Computed values

Within DFT-PBEsol, CsCu2Cl3 [Cmcm] (+1.5% biaxial strain in the (001) plane) is found to have a volume of 26 Å³ per atom. Measurements on unstrained CsCu2Cl3 (Cmcm) find a volume of 26.32 Å³/atom (diffraction).

Ba₂ZrTiO₆ [Fm3̄m] was studied in WC, where its calculated band gap equals 2.2 eV. In the lab, Ba2ZrTiO6 (alloy, Pm-3m) shows a band gap of 3.3 eV (diffuse reflectance).

Within PET-OMat-S (machine-learned potential), Li₃SbTe₄ [Pm3̄m] (remark: without LO-TO splitting) is found to have a highest zone-center phonon of 265 cm⁻¹.

vacancy-ordered double perovskite Cs₂SnCl₆ [Fm3̄m] was studied in MACE-MPA-0 (machine-learned potential), where its volume equals 35 Å³ per atom. When it is measured, the volume is 30.78 Å³/atom (diffraction).

Within DFT-PBEsol, Ca2Sc2CAs2 [P-6m2] (+3.6% uniaxial strain along [0001]) is found to have a lattice constant a of 3.927 Å, a lattice constant c of 12.09 Å, a density of 3.414 g/cm³, a mean distance to the nearest neighbour of 2.593 Å, a shortest distance from C to its first shell of neighbours of 2.267 Å and a longest distance from C to its first shell of neighbours of 2.622 Å.

Within DFT-r2SCAN, Li₃Zn₂ [R3̄m] (remark: doubtful) is found to have a lattice constant c of 13.61 Å.

Within DFT-PBEsol, Ba₃ZrHf₂O₉ [P4/mmm] (ε_biax = -0.5% in the (001) plane) (remark: without LO-TO splitting) is found to have a highest zone-center phonon of 727 cm⁻¹.

ferroelectric LiNbO₃ (-2% strain applied along the [112̄0] axis) was studied in DFT-PBEsol, where its hole mass (harmonic mean over directions) equals 1.808 m_e, its energy relative to the unstrained cell equals 2.335 meV/atom and its uniaxial stress, positive in tension equals -3.442 GPa.

TaWTi₆C₈ [P2/m] (-1.5% strain applied along the [010] axis) was studied in MACE-MPA-0 (machine-learned potential), where its volume equals 10 Å³ per atom.

Ni2Ge [P63/mmc] (at 10 GPa) was studied in PET-OMat-S (machine-learned potential), where its volume equals 11 Å³ per atom.

tetragonal HfO₂ was studied in PET-OMAD-S (machine-learned potential) (remark: without LO-TO splitting), where its highest zone-center phonon equals 654 cm⁻¹. When HfO2 (P21/c) is measured, the highest zone-centre phonon is 773 cm⁻¹ (Raman scattering).

AgV₃F₁₀ [Fdd2] was studied in DFT-r2SCAN, where its magnetic moment equals 0.4 μB per atom.

W₂SSeTe₂ [P3m1] (at 1 GPa) was studied in GLLB-SC, where its hole mass (harmonic mean over directions) equals 0.920 m_e.

Within DFT-PBE, In₄GaSb₅ [R3m] (+1% strain applied along the [112̄0] axis) is found to have a mean transverse strain of -0.264 %.

Ba3VRh2O9 [P63/mmc] was studied in DFT-r2SCAN, where its magnetic moment equals 0.1 μB per atom.

An ultrathin sheet of WMo₃S₈ was studied in HSE06@PBE, where its calculated band gap equals 2.2 eV.